| Compound | Space group | Case | Theory | Remark | Result | experimental value |
|---|---|---|---|---|---|---|
| monoclinic Li3NiCoMnO6 | C2, No. 5 | - | r²SCAN0 | - | local spin moment on Ni 1.72 μB; local spin moment on Mn 2.67 μB | - |
| AlB2-type MnB2 | - | - | r²SCAN+D3 | - | local spin moment on Mn 2.85 μB | ordered moment = 2.6 μB (powder, for Mn, neutron diffraction) |
| K2Ce(PO4)2 | I41/amd | - | LAK | - | volume per atom 16.1 Å³/atom | volume = 15.86 Å³/atom (diffraction) |
| Ni2TiIn | Fm-3m | - | r²SCAN+D3 | - | magnetic moment 0.00 Bohr magnetons per atom | - |
| monoclinic CrCl3 | C2/m, No. 12 | - | r²SCAN0 | - | lattice parameter along the a axis 6.001 angstrom; lattice parameter b 10.391 angstrom; c lattice constant 6.361 angstrom; β 107.68 ° | a = 5.958, b = 10.333, c = 6.11 Å (powder X-ray diffraction with Si standard, on the paper's own axes) |
| demicheleite-(Cl) (BiSCl) | - | - | rev-vdW-DF2 | - | lattice parameter along the a axis 7.812 angstrom; lattice parameter b 4.001 angstrom; c lattice constant 9.918 angstrom | a = 7.7, b = 4, c = 9.87 Å (diffraction, on the paper's own axes) |
| V2GeC MAX phase | - | - | LAK | the same as without the splitting, since it is a metal in LAK | highest Γ-point phonon frequency including LO-TO splitting 661 1/cm | - |
| monoclinic BaGa4Se7 | Pc, No. 7 | - | PBE0 | - | lattice parameter along the a axis 7.696 angstrom; lattice parameter b 6.598 angstrom; c lattice constant 14.944 angstrom; β 120.81 ° | a = 7.625, b = 6.511, c = 14.702 Å (X-ray diffraction, on the paper's own axes) |
| NaCl-type ThN | - | - | optB86b-vdW | - | lattice parameter along the a axis 5.155 angstrom | a = 5.158 Å |
| alpha-Bi2Te3 | - | - | RPBE | it relaxed far from the starting structure; of the electrons alone, at long wavelengths | RI 3.82; birefringence Δn 2.39 | refractive index = 9.2 (single crystal, at 11000 nm, 118 K, infrared) |
| rhombohedral Bi2MnTe4 | R-3m, No. 166 | - | rev-vdW-DF2 | - | local spin moment on Mn 4.21 μB | ordered moment = 4.04 μB (for Mn, 10 K, neutron powder diffraction) |
| rock-salt BaSe | - | on the r2SCAN+rVV10 structure | G0W0 from PBE | - | calculated min. direct gap 3.64 eV | smallest direct gap = 3.66 eV (NaCl type, single crystal, 2 K, direct gap at X point) |